Computed values

| crystal | symmetry | case | measured | functional | remark | result |
|---|---|---|---|---|---|---|
| SnWO5 | Pmn21, #31 | -3.6% axial strain in the [001] direction | - | DFT-PBEsol | - | harmonic average of the effective mass of holes over crystal directions 2.584 mₑ; uniaxial tensile stress (negative in compression) -6.450 GPa |
| HfB | Fm-3m, #225 | cell parameters taken from HfC | - | DFT-PBEsol | without LO-TO splitting | highest optical phonon frequency at Γ 560 1/cm |
| Fe2RhCoAl4 | P4/mmm | - | - | SevenNet-l3i5 (machine-learned potential) | - | minimum optical phonon frequency ω_min at the Γ point (imaginary modes negative) 146.0 1/cm |
| monoclinic WO3 | P21/c, #14 | - | formation enthalpy -200.8 kcal/mol (yellow, 298 K) | DFT-PBE | doubtful: it includes the strain energy of another functional's geometry | ΔH_f -2.24 eV atom⁻¹ |
| FeCoMnNi | Pmmm, #47 | - | - | PET-OMat-S (machine-learned potential) | without LO-TO splitting | highest optical phonon frequency at Γ 286 1/cm |
| ZnSiN2 | P3m1, #156 | uniaxial strain ∥ [0001]: +2%, transverse dimensions constant | - | DFT-HSE06 | - | calculated band gap 1.74 eV |
| InAlN2 | P3m1, #156 | ε_biax = +0.5% in the (0001) plane | Al0.5In0.5N (alloy, wurtzite, P63mc): optical gap 2.56 eV (film, sputtered on sapphire, degenerate n-type 10^20-10^21 cm-3, Burstein-Moss shifted) | HSE06@PBE | - | calculated E_g (direct) 2.061 eV |
| Tl2SiBrI5 | I4mm | - | - | DFT-PBEsol | without LO-TO splitting | highest optical phonon frequency at Γ 325 1/cm |
| Ba3Ti2SnO9 | Cmmm, #65 | ε_biax = +1% in the (001) plane | - | DFT-PBE | doubtful | m_e* 1.56 mₑ |
| FeMo2 | P-3m1, #164 | P-3m1 configuration, 50% heteroatomic pairs | - | MS2 | - | DOS near E_F (about ±0.4 eV) 0.724 states/eV per atom; spin polarization near E_F 12.41 %; maximum local spin moment 2.533 μB; relative energy vs. the P-3m1 ordering with 67% heteroatomic pairs 31.58 meV atom⁻¹ |
| Fe2Co4InAl | R-3m, #166 | ε_biax = +3.6% in the (0001) plane, all other strains zero | - | DFT-PBEsol | doubtful | DOS near E_F (about ±0.2 eV) 0.332 states/eV per atom; spin polarization near E_F 31.88 % |
| AuNaTe4 | P2/c, #13 | under 2 GPa | - | DFT-r2SCAN | - | average volume per atom 30.5 Å^3/atom |
| Al2SbAs | P3m1, #156 | cell parameters taken from Ga2SbAs | - | DFT-PBE | - | minimum optical phonon frequency ω_min at the Γ point (imaginary modes negative) 57.06 1/cm |
| TaNbP2 | Pmmn, #59 | - | - | DFT-r2SCAN | - | ΔH_f -0.63 eV atom⁻¹ |
| WTiO4 | Cmmm, #65 | - | - | PET-OMat-S (machine-learned potential) | doubtful: it relaxed to a cell whose proportions differ from the given one's by over 8% | minimum optical phonon frequency ω_min at the Γ point (imaginary modes negative) -248.8 1/cm |
| MgPbGe2N4 | Cm | - | - | rev-vdW-DF2 | - | m_e* 0.56 mₑ |
| HfS3 | - | sheet, under an in-plane biaxial strain of +0.8% | - | DFT-HSE06 | - | calculated E_g (direct) 2.035 eV |
| MgSnN2 | P3m1, #156 | - | - | DFT-PBE | - | shear modulus (VRH average) 57.03 GPa; VRH Young's modulus 146.6 GPa; elastic tensor component C11 205.2 GPa; elastic tensor component C12 85.63 GPa; elastic tensor component C13 63.01 GPa; elastic tensor component C33 194.0 GPa |
| TaNb3W4Mo4 | Cm, #8 | uniaxial strain ∥ [100]: +3%, transverse dimensions constant | - | SevenNet-0 (machine-learned potential) | - | strain energy per atom 11.53 meV atom⁻¹; uniaxial tensile stress (negative in compression) 6.997 GPa |
| rocksalt MgTe | - | - | MgTe (phase not stated): band gap 3.49 eV | GW (G0W0@PBE) | - | calculated band gap 1.18 eV |
| HgMg3S2Se2 | P3m1, #156 | ε_biax = -3% in the (11-20) plane | - | DFT-r2SCAN | - | lattice strain Δd/d_0 of the (11-20) planes 3.479 % |
| InGaN2 | P3m1 | - | - | GFN1-xTB (tight binding) | - | average volume per atom 15.0 Å^3/atom |
| Ga2AlAs3 | P-4m2 | +3% biaxial strain in the (110) plane | - | DFT-PBEsol | doubtful | strain energy per atom 13.27 meV atom⁻¹ |
| 2H-WSe2 | - | under 3 GPa | WSe2 (P63/mmc) at ambient pressure: highest zone-centre phonon 310 cm⁻¹ (resonant Raman scattering) | PET-OMAD-S+D3(BJ) (machine-learned potential) | without LO-TO splitting | highest optical phonon frequency at Γ 320 1/cm |